First-principles data

Formula & Symmetry & System & Theory & Remark & Result & measured \\
\hline
copper iron tin sulfide (Cu$_2$FeSnS$_4$) & Fmm2 & under +1.12% shear between [010] and [100] & r2SCAN meta-GGA & - & maximum spin magnetic moment on a single atom 3.103 μ_B & - \\
In$_4$PAs$_3$ & Pc & - & DFT (PBEsol) & - & heat of formation -0.19 eV atom⁻¹ & - \\
ZrI5 & Cmcm & - & PBE+D3(BJ) & - & heat of formation -0.95 eV atom⁻¹ & - \\
Li$_2$CdZnF$_6$ & R3 & [11$\bar{2}$0] axis strained by +2.4%, remaining dimensions unchanged & WC & - & energy relative to the unstrained structure 2.055 meV per atom; uniaxial tensile stress (negative in compression) 2.437 GPa & - \\
Sr$_2$ZrHfO$_6$ & P4mm & - & r2SCAN+rVV10 & - & heat of formation -3.64 eV atom⁻¹ & - \\
TaCoB & Pmmn & - & DFT (PBE) & - & volume 10.9 A^3/atom & - \\
Pb$_2$Al$_3$ & Immm & - & DFT (PBEsol) & - & volume 22.5 A^3/atom & - \\
B1 magnesia & - & - & DFT (PBEsol) & - & effective mass of electrons 0.34 m_0 & - \\
TlGaAs$_2$ & P4/mmm & - & DFT (PBEsol) & without LO-TO splitting & maximum zone-center phonon frequency (no LO-TO splitting) 140 cm⁻¹ & - \\
rubidium aluminate (RbAlO$_2$) & Fd$\bar{3}$m & - & RPBE & - & theoretical E$_{gap}$ 3.45 eV & - \\
FePdB$_2$ & Amm2 & at the lattice parameters of FeNiB$_2$ & DFT (PBEsol) & - & net magnetization 0.24 μB/atom & - \\
TaNbN$_2$ & Amm2 & - & DFT (PBEsol) & - & volume 10.4 A^3/atom & - \\
TaNbSe$_2$Te$_2$ & P$\bar{6}$m2 & - & PBE+D3(BJ) & - & unit-cell parameter a 3.505 Å; cell length c 13.08 Å; mass density 8.199 g cm⁻³; mean nearest-neighbor separation 2.692 Å & - \\
In$_2$Al$_3$As$_5$ & R3m & - & HSEsol & - & theoretical minimum direct band gap 1.492 eV & - \\
DyFeCo$_4$ & P$\bar{6}$m2 & - & PET-OMat-S (machine-learned potential) & - & Hill shear modulus 58.98 GPa; Young's modulus (Voigt–Reuss–Hill average) 154.2 GPa; C11 201.9 GPa; C12 87.59 GPa; C13 93.70 GPa; C33 249.3 GPa & - \\
HfTaGe$_2$Si$_2$ & C2 & - & DFT (PBEsol) & - & N(E) within ~0.2 eV of E$_F$ 0.282 states/eV per atom & - \\
low-cristobalite aluminium phosphate & - & - & HSEsol & - & theoretical minimum direct band gap 7.255 eV & - \\
MnFeGa & P6$_3$/mmc & - & DFT (PBEsol) & doubtful & N(E) within ~0.2 eV of E$_F$ 1.274 states/eV per atom; spin polarisation of the electronic states near the Fermi level -31.61 % & - \\
K6MnTe4 & P63mc & spins alternating (0001) planes & HSEsol & - & net magnetization 0.00 μB/atom & - \\
ZnSiSb$_2$ & R3m & - & revPBE & doubtful: it includes the strain energy of another functional's geometry & heat of formation 0.07 eV atom⁻¹ & - \\
CuBi$_2$TiO$_6$ & P4mm & - & DFT-LDA & - & net magnetization 0.10 μB/atom & - \\
rutile hafnia & - & - & revTPSS & - & volume 12.5 A^3/atom & HfO2 (P21/c): volume 11.53 Å³/atom (diffraction) \\
Pt$_2$Ni$_5$ & R$\bar{3}$m & ferromagnetic & DFT (PBEsol) & - & net magnetization 0.53 μB/atom & - \\
MgZn$_3$O$_4$ & Cm & under +1.8% shear between [010] and [100] & r2SCAN meta-GGA & - & mean nearest-neighbor separation 1.968 Å; minimum first-shell distance around Zn 1.969 Å; maximum distance from Zn to its first-shell neighbors 1.994 Å & - \\
L12 Pt3Pb & Pm-3m & - & r2SCAN meta-GGA & - & Fermi-level density of states 0.294 states/eV per atom; mean magnitude of the group velocity on the Fermi surface 2.885 10⁵ m/s & - \\
W2NbCN2 & Cm & Cm order with 44% unlike pairs & DFT (PBE) & - & N(E) within ~0.4 eV of E$_F$ 0.391 states/eV per atom; total energy with respect to the Pm-ordered phase -0.780 meV per atom & - \\
lutetium (Lu) & P6$_3$/mmc & - & PET-OMAD-S (machine-learned potential) & without LO-TO splitting & maximum zone-center phonon frequency (no LO-TO splitting) 112 cm⁻¹ & - \\
LiGaC & P6$_3$/mmc & - & MS2 & - & theoretical minimum direct band gap 1.681 eV & - \\
kesterite CZTSe & - & (001) plane strained biaxially by +1.2% & DFT (PBEsol) & - & perpendicular strain ε$_⊥$ along the (001) normal -1.547 % & - \\
Ag$_3$In$_3$SnSb & Pm & +2.4% biaxial strain in (010), no Poisson relaxation & PET-OMAD-S (machine-learned potential) & - & energy relative to the unstrained structure 9.029 meV per atom; ⟨σ$_∥$⟩ (tension positive) 2.458 GPa & - \\
FeCo3 & Cmmm & - & DFT-LDA & - & net magnetization 1.23 μB/atom & - \\
Mg2PtPd & Fm-3m & -0.5% uniaxial strain along [111] & r2SCAN meta-GGA & - & volume 15.5 A^3/atom & - \\